DFT results

BLYP gives zinc blende cuprous chloride (No. 216) an ε<sub>inf</sub> of 5.08. Measurements on CuCl (F-43m) find an electronic permittivity of 3.61 (sphalerite).

HSE06 gives TbMnO<sub>3</sub> (terbium manganite) (No. 62) an ε<sub>inf</sub> of 4.81. As measured, TbMnO3 (Pnma) has an electronic permittivity of 5.37 (orthorhombic distorted perovskite, single crystal, along b, infrared reflectivity).

HSE06+D3 gives Ag<sub>2</sub>MoO<sub>4</sub> (silver(I) molybdate) (No. 227) (remark: D3 may have made this false) an ε<sub>inf</sub> of 4.25.

PBEsol+U gives CdCl2-type nickel dichloride (No. 166) (remark: on the crystal relaxed again in that, with a U of 6.2 eV on Ni; relaxed again to a c axis 9% longer than its ground state's) an ε<sub>inf</sub> of 3.55.

HSE06 gives BiTeI (P3m1) an ε<sub>inf</sub> of 8.79. In the lab, it shows an electronic permittivity of 19 (in the basal plane).

HSE06 predicts that galena (lead sulphide) (No. 225) has an ε<sub>inf</sub> of 13.1. Measurements on it find an electronic permittivity of 18.4 (rock-salt).

BLYP gives ScF3 (Pm-3m) an ε<sub>inf</sub> of 2.21.

HSE06+D3 predicts that B1 rubidium chloride has an ε<sub>inf</sub> of 2.27. As measured, it has an electronic permittivity of 2.19.

PBE0 gives LiAl(PO4)(OH) (P-1) an ε<sub>inf</sub> of 2.59.

revPBE predicts that rock salt silver(I) chloride has an ε<sub>inf</sub> of 4.65. Measurements on it find an electronic permittivity of 3.97.

HSEsol predicts that NbSbO4 (Pna21) has an ε<sub>inf</sub> of 5.31.

r2SCAN gives α-Al2O3 (R-3c) (on the r2SCAN+D4 structure) an ε<sub>inf</sub> of 3.05. When it is measured, the electronic permittivity is 3.1 (single crystal, 300 K).

PBE+D3 gives SrGa<sub>2</sub>S<sub>4</sub> (strontium gallium sulfide) (No. 70) an ε<sub>inf</sub> of 5.41.

revPBE+D3 gives BaTi<sub>5</sub>O<sub>11</sub> (barium pentatitanate) (No. 14) an ε<sub>inf</sub> of 5.89.

HSE06 predicts that wolframite-type manganese(II) molybdate (on the r2SCAN+rVV10 structure) (remark: on the structure from r²SCAN+rVV10) has an ε<sub>inf</sub> of 6.44.

revPBE predicts that rock-salt CaSe (Fm-3m) has an ε<sub>inf</sub> of 5.47. In experiments on it, the electronic permittivity is 5.04 (rock-salt).

revPBE predicts that layered perovskite strontium pyroniobate (No. 36) has an ε<sub>inf</sub> of 4.51.

revPBE gives InI (indium monoiodide) (No. 63) (remark: it relaxed far from the starting structure) an ε<sub>inf</sub> of 3.96. Experiment gives InI (Cmcm) an electronic permittivity of 7.7.

PBE0 predicts that magnesium aluminum oxide spinel has an ε<sub>inf</sub> of 2.86. As measured, MgAl2O4 (Fd-3m) has an electronic permittivity of 2.77 (300 K, infrared reflectance).

BLYP predicts that cubic boron nitride has an ε<sub>inf</sub> of 4.53. In the lab, it shows an electronic permittivity of 4.46 (zincblende, 300 K).

LDA gives LiMgVO<sub>4</sub> (No. 63) an ε<sub>inf</sub> of 3.69.

PBEsol+U gives Sr<sub>3</sub>Cr<sub>2</sub>O<sub>8</sub> (No. 166) (remark: on the crystal relaxed again in that, with a U of 2.8 eV on Cr) an ε<sub>inf</sub> of 5.52.

r2SCAN gives chalcopyrite cadmium germanium diphosphide (No. 122) (on the r2SCAN+rVV10 structure) an ε<sub>inf</sub> of 10.8. Experimentally, CdGeP2 (I-42d) has an electronic permittivity of 9.85 (chalcopyrite).

r²SCAN0 predicts that tetragonal AGS has an ε<sub>inf</sub> of 5.34. Experimentally, it has an electronic permittivity of 5.7 (chalcopyrite).

HSE06 gives NiO (nickel monoxide) (No. 225) (on the r2SCAN+D4 structure) (remark: on the structure from r²SCAN+D4) an ε<sub>inf</sub> of 5.12. Experimentally, NiO (Fm-3m) has an electronic permittivity of 5.43.

BLYP gives Y3Fe5O12 (Ia-3d) an ε<sub>inf</sub> of 9.54. As measured, it has an electronic permittivity of 4.84 (garnet).

LDA gives BaTi4O9 (Pmmn) an ε<sub>inf</sub> of 5.79.

PBE+D3 predicts that rock salt rubidium iodide has an ε<sub>inf</sub> of 2.81. Experiment gives RbI (Fm-3m) an electronic permittivity of 2.6 (table mostly at 300 K).

r²SCAN with independent particles and HSE06's gap gives Li<sub>2</sub>TiGeO<sub>5</sub> (No. 129) (on the r2SCAN structure) an ε<sub>inf</sub> of 3.35.

r2SCAN predicts that 2H-MoSe2 (P63/mmc) has an ε<sub>inf</sub> of 12.1. Measurements on it find an electronic permittivity of 17.1 (2H, in the basal plane, infrared reflectivity).

BLYP predicts that rhombohedral bismuth(III) telluride (remark: it relaxed far from the starting structure) has an ε<sub>inf</sub> of 11.9. Experimentally, Bi2Te3 (R-3m) has an electronic permittivity of 50 (single crystal, along c, infrared optics).

revPBE+D3 gives Ba9SrTi10O30 (P4) an ε<sub>inf</sub> of 6.02.